Computed values

As measured, MnGe (P213) has an ordered moment of 1.81 μB (B20, for Mn, neutron powder diffraction) and a saturation moment per atom of 1 μB (cubic B20 (FeSi type), ceramic, high-field magnetisation). We ran DFT-r2SCAN on MnGe (space group P213) and found that its maximum local magnetic moment is 3.21 μ_B, its volume magnetization μ0M is 0.00 T, its magnitude of the spin polarization at the Fermi level is 0.00 % and its ferromagnetic stabilization energy relative to the lowest competing magnetic order is -20 meV per magnetic atom.